DFT results

Calculations on CaO [Pm-3m] (at 4 GPa) with rigid-ion Morse (force field) yield a cell volume per atom of 12 Å³/atom. Experimentally, CaO (Fm-3m) at ambient pressure has a volume of 13.92 Å³/atom (300 K, diffraction).

Calculations on rhombohedral CCr2In [R3m, rhombohedral] with rMS-RPBEl yield a cell volume per atom of 12 Å³/atom.